Within r2SCAN, wurtzite CdS (P63mc) (-1.5% uniaxial strain along [1-100], other dimensions held) is found to have a strain energy of 1.876 meV atom⁻¹ and an axial stress under uniaxial loading (tensile positive) of -1.277 GPa.

Within r2SCAN, BaCa2PBi (P4mm, tetragonal) is found to have a mass per unit volume of 3.917 g/cm3, a nearest-neighbor distance averaged over all atoms of 2.945 Å, a unit cell dimension a of 5.315 Å, a lattice constant c of 6.864 Å and a mean bond length between the Bi site and its 4 nearest neighbours of 3.334 Å.

Within PET-MAD-S 1.6+D3(BJ) (machine-learned potential), CaThBr6 (C2/m, monoclinic) is found to have an arithmetic mean of the Voigt and Reuss shear moduli of 9.34 GPa, a VRH Young's modulus of 23.39 GPa, a highest Γ-point phonon frequency of the simulation cell of 221.1 cm^-1 and a ν_H of 0.252.

SiGe7 (P-4m2, tetragonal) (uniaxially strained by -3% along [110], zero transverse strain) was studied in Tersoff (force field), where its min. optical phonon freq. at Γ (imag. as negative) equals 100.2 cm^-1.

Hf2NbAlC4 (Pmmm, orthorhombic) was studied in r2SCAN, where its calculated E_gap equals 0.00 eV.

Within LDA, HgZn3Te4 (Amm2, orthorhombic) (remark: without LO-TO splitting) is found to have a maximum zone-center phonon frequency (no LO-TO splitting) of 189 cm^-1.

HgZn3S4 (P-43m) was studied in PBEsol, where its min. optical phonon freq. at Γ (imag. as negative) equals 48.87 cm^-1 and its average lattice thermal conductivity at 300 K equals 5.309 W/m·K.

Within MACE-MPA-0 (machine-learned potential), La2CaNi2 (Cmmm, orthorhombic) is found to have a volume per atom of 26.6 Å³ per atom.

magnesium metagermanate (C2/m, monoclinic) was studied in MN12-L, where its CBM effective mass equals 0.36 m_0.

SrCaAlTaO6 (F-43m, cubic) was studied in MACE-MPA-0 (machine-learned potential) (remark: doubtful: the cell and its end members may not have kept one structure), where its mixing energy relative to Sr2AlTaO6 and Ca2AlTaO6 in the Fm-3m structure equals 2.303 meV atom⁻¹.

In5N3P2 (R3m) was studied in r2SCAN, where its calculated E_gap equals 0.00 eV.

Within LDA, AgAuSnO2 (C2/c) (remark: doubtful: it includes the strain energy of another functional's geometry) is found to have a heat of formation of -0.68 eV atom⁻¹.

Within PBEsol, B2NP (I-42d, tetragonal) is found to have a calculated lowest direct bandgap of 2.205 eV.

Within HSE06, zirconium orthogermanate (Cmmm, orthorhombic) (under biaxial strain of +1.5% in the (001) plane) is found to have a calculated lowest direct bandgap of 3.077 eV, a strain energy of 5.636 meV atom⁻¹ and a mean biaxial stress (tension positive) of 5.534 GPa.

BaMgC2N4 (P2/m, monoclinic) was studied in revTPSS, where its calculated E_gap equals 2.89 eV.

Mg3Y3AuSi2 (P-62m, hexagonal) was studied in PET-OMat-S (machine-learned potential), where its heat of formation equals -0.69 eV atom⁻¹.

MgLaAuGe2 (I-4m2, tetragonal) was studied in PET-MAD-S 1.6 (machine-learned potential), where its incompressibility equals 76 GPa.

LaCuSb (P63/mmc) was studied in PET-OMat-S (machine-learned potential), where its incompressibility equals 72 GPa.

Within PBEsol, PdSn4 (Ccce, orthorhombic) (remark: without LO-TO splitting) is found to have a maximum zone-center phonon frequency (no LO-TO splitting) of 166 cm^-1.

In3GaNAs3 (Amm2, orthorhombic) was studied in HSE06, where its mean density of states in a window of roughly ±0.2 eV centred on E_F equals 0.123 states/eV per atom.

CoNi2IrAl4 (Pmmm) was studied in SevenNet-l3i5 (machine-learned potential), where its heat of formation equals -0.73 eV atom⁻¹.

NbRu (Cmmm) was studied in PBEsol, where its volume per atom equals 15.5 Å³ per atom. Experiment gives NbRu (P4/mmm) a volume of 15.88 Å³/atom (diffraction).

Re2GaC (R3m) was studied in PBEsol, where its mean density of states in a window of roughly ±0.2 eV centred on E_F equals 0.788 states/eV per atom and its average electron speed at the Fermi level equals 3.605 10⁵ m/s.

Au2GeSSe2 (Cmc2_1, orthorhombic) was studied in r2SCAN, where its CBM effective mass equals 0.59 m_0.

B2 TiCo (Pm-3m, cubic) (shear strain of +4.5% between the [001] and [110] directions) was studied in r2SCAN, where its min. optical phonon freq. at Γ (imag. as negative) equals 230.7 cm^-1.

Within rMS-RPBEl, Sc2Co2MnFeGe4 (C222) (remark: not the ground state; doubtful: it includes the strain energy of another functional's geometry) is found to have a heat of formation of -0.47 eV atom⁻¹.

Within PBEsol+D3(BJ), Mg2CdZnSe4 (R3m, rhombohedral) is found to have a directional harmonic mean hole mass ⟨1/m_h*⟩⁻¹ of 0.555 m_0.

Ga2GeSb2Te7 (P-3m1, trigonal) (at the lattice parameters of Sc2GeSb2Te7) was studied in rVV10, where its calculated E_gap equals 0.00 eV.

WTaRuNi (Pmmm) (on the lattice of WMoRuNi) was studied in optPBE-vdW, where its net magnetization equals 0.00 Bohr magnetons per atom.

Within MACE-MPA-0 (machine-learned potential), TaRh5 (Cmmm, orthorhombic) is found to have a volume per atom of 14.7 Å³ per atom.

Sc3Rh2Zn (P4/mmm, tetragonal) was studied in MS-PBEl, where its mean density of states in a window of roughly ±0.2 eV centred on E_F equals 0.418 states/eV per atom.

LaPd4Pt (Cmmm, orthorhombic) was studied in PET-OMat-S (machine-learned potential), where its heat of formation equals -0.63 eV atom⁻¹.